Calculated properties

ZnAuZr$_2$ [I4/mmm, no. 139]
functional: PET-OMat-S (machine-learned potential)
volume: 19.2 Å³ per atom

LuCoIrGe₂ [I4̄m2], -0.75% biaxial strain in the (001) plane
functional: r2SCAN
volume: 16.1 Å³ per atom

CdKSbI$_5$Br [P1, no. 1]
functional: HISS
volume: 43.3 Å³ per atom

monoclinic LuNbS₂O₂ [C2]
functional: SevenNet-l3i5+D3(BJ) (machine-learned potential)
volume: 16.4 Å³ per atom

PtIr$_5$ [Cmmm, no. 65], -1% biaxial strain in the (001) plane
functional: PET-MAD-S 1.6 (machine-learned potential)
volume: 14.2 Å³ per atom

Rh$_2$LaSi$_2$P [I4/mmm, no. 139]
functional: MACE-MPA-0 (machine-learned potential)
volume: 19.4 Å³ per atom

HfCdAs$_2$ [R$\bar{3}$m, no. 166]
functional: PBEsol
volume: 21.1 Å³ per atom

NiZrSi [P6$_3$mc, no. 186]
functional: r2SCAN
volume: 15.2 Å³ per atom

Ga$_2$La$_3$ [I4/mmm, no. 139]
functional: MACE-MPA-0 (machine-learned potential)
remark: doubtful: it relaxed to a cell whose proportions differ from the given one's by over 8%
volume: 28.9 Å³ per atom

HgMn$_4$STe$_4$ [R3m, no. 160]
functional: MACE-MPA-0 (machine-learned potential)
remark: not the ground state
volume: 31.7 Å³ per atom

Cd$_2$Ti [P6/mmm, no. 191]
functional: MACE-MPA-0 (machine-learned potential)
volume: 19.6 Å³ per atom

MgSi [P2$_1$/m, no. 11]
functional: r2SCAN+D3(BJ)
volume: 18.6 Å³ per atom

MgCaC$_3$ [Pmn2$_1$, no. 31]
functional: r2SCAN+D3(BJ)-ATM
volume: 14.4 Å³ per atom

cadmium oxide [Fm$\bar{3}$m, no. 225]
functional: rVV10
volume: 13.7 Å³ per atom
measured: volume 12.95 Å³/atom (diffraction)

Ba2Al3InO8 [P3]
functional: PBEsol+D3(BJ)
volume: 15.5 Å³ per atom

SnGe [P3m1]
functional: GFN1-xTB (tight binding)
volume: 28.3 Å³ per atom